According to PBE+U, nickel oxide (NiO) in R-3m has a largest single-site spin moment (m_max) of 1.639 Bohr magnetons. Experimentally, it has an ordered moment of 2 μB (rhombohedral, for Ni, neutron diffraction). At the r²SCAN+rVV10 level, neutral hydrogen at an interstitial site (H_i) in W2SSeTe2 in P3m1 (24-atom simulation cell, with respect to the elemental phases) shows a ΔE_f of 0.95 eV. According to PBE+D3(BJ), tin incorporated on the aluminum sublattice (Sn_Al) (site 1 of 2) in indium aluminum nitride (InAl5N6) in P31m (on 1 of 15 sublattice sites) (remark: doubtful: it includes the strain energy of another functional's geometry) has a substitution energy of 4.99 eV. At the SevenNet-l3i5 (machine-learned potential) level, the (100) surface of Si3C2Ge in I-4m2 (4.9 Å film) shows a γ_surf of 1.36 J/m². At the PBE+D3(BJ) level, tin zinc oxide (Sn5ZnO6) in Pmm2 shows a cell volume per atom of 17.5 Å3/atom. According to DFT (LDA), CdSiCl6 in R3 has a calculated E_gap of 3.32 eV. According to DFT (LDA), the (10-10) face of hafnium titanium carbide (Hf2TiC3) in P-3m1 (slab thickness = 5.5 Å) (remark: doubtful: it includes the strain energy of another functional's geometry) has a γ_surf of 4.13 J/m². At the DFT-PBE level, the (10-11) face of aluminum sulfide (Al2S3) in R-3c (slab thickness = 7.5 Å) shows an E_vac − E_VBM of 6.84 eV. According to MACE-MPA-0 (machine-learned potential), the (11-20) surface of TiCu in P-6m2 (6.6 Å film) has a γ_surf of 1.50 J/m². At the DFT-PBE level, zirconium incorporated on the titanium sublattice (Zr_Ti) in titanium tungsten silicide (TiWSi4) in F222 (on 1 of 6 sublattice sites) (remark: doubtful: it includes the strain energy of another functional's geometry) shows a substitution energy of 0.35 eV. According to DFT-PBEsol, the (110) face of titanium sulfide (TiS2) in I-42d (slab thickness = 9.6 Å) (remark: doubtful: the cells may differ in a second way, such as a distortion that only some of them made, so their differences needn't come from the stated change) has an E_vac − E_VBM of 6.46 eV. At the DFT (r2SCAN) level, neutral lithium at an interstitial site (Li_i) in Ga3P2As in Cm (36-atom supercell) shows a maximum host-atom displacement Δr_max of 0.068 Å. According to DFT (r2SCAN), neutral lithium at an interstitial site (Li_i) in C-type Gd2O3 (Gd-rich case, periodic cell with 40 atoms) (remark: doubtful: it includes the strain energy of another functional's geometry) has a ΔE_f of 1.28 eV. According to MACE-MPA-0 (machine-learned potential), niobium telluride (Nb3Te4) in P63/m has a cell volume per atom of 26.4 Å3/atom. Experimentally, it has a volume of 25.69 Å³/atom (diffraction). At the PET-OMAD-S+D3(BJ) (machine-learned potential) level, In2TeSe in R3m shows a cell volume per atom of 29.9 Å3/atom. At the EAM (force field) level, Al12Ag3Au intermetallic in Im-3m shows a cell volume per atom of 16.7 Å3/atom. At the DFT-PBEsol level, FeCoPdNi intermetallic in Pm shows a cell volume per atom of 11.8 Å3/atom. According to WC, C54 TiGe2 has an electronic DOS in a window of about ±0.2 eV centered on the Fermi energy of 0.374 states/eV per atom. At the DFT-PBE level, the (11-20) surface of ZrNb3C4 in R-3m (4.8 Å film) shows a calculated E_gap of 0.00 eV. According to PBE+D3(BJ), a two-dimensional crystal of Janus SnSSe (3L) has an avg. NN distance r_NN of 2.642 Å, a separation of the outermost nuclei along the surface normal of 14.97 Å and a mean interlayer distance of 5.947 Å. At the PW91 level, a film, in (110) orientation, of indium phosphide (InP) (approximately 10 Å thick, with Ga on the outermost In sites) (remark: doubtful) shows an electronic DOS in a window of about ±0.2 eV centered on the Fermi energy of 0.526 states/eV per atom. At the DFT (r2SCAN) level, a neutral S vacancy (next to 3 Ta) in TaWS4 in P-6m2 (24-atom cell, from the pure elements) (remark: doubtful: it includes the strain energy of another functional's geometry) shows a ΔE_f of 2.69 eV. According to DFT-PBE, WZ AlAs has a calculated max. energy gap near E_F of 1.741 eV and a calculated electronic gap between occupied and empty levels of 1.741 eV. In the lab, AlAs (F-43m) shows a band gap of 2.15 eV (300 K). At the DFT-PBEsol level, the (001) face of fcc Ni (slab thickness = 3.5 Å) shows a γ_surf of 2.57 J/m². In the lab, Ni (Fm-3m) shows a mean surface energy of 2.3 J/m².